First-principles data

Se2S (P21), at 4 GPa by r²SCAN+D3(BJ) → electron effective mass m* 0.30 m_e
UCo$_4$Pb intermetallic (F-43m) by r²SCAN → V/N 14.0 Å3/atom
copper indium diselenide (CuInSe$_2$) (R3m) by HSE → density of states within about 0.4 eV of the Fermi energy 0.062 states/eV per atom
WMnSe4 (C2/m) by rev-vdW-DF2 → ⟨d$_{NN}$⟩ (W site, 6-fold coordination) 2.541 Å
La4Ag5Au (Amm2) by optPBE-vdW → V/N 26.7 Å3/atom
TaRuCo$_2$ intermetallic (I4/mmm), biaxially strained by +1.6% in the (001) plane by r²SCAN → theoretical E$_{gap}$ 0.00 eV
monoclinic strontium aluminate, biaxially strained by -1% in the (100) plane by HSE → theoretical E$_{gap}$ 6.02 eV [measured: unstrained SrAl2O4 (P21): band gap 6.5 eV]
K$_2$AsGeH (P2$_1$/m), in the Rb$_2$AsGeH lattice by HSE → theoretical lowest direct band-gap energy E$_{dir}$ 0.902 eV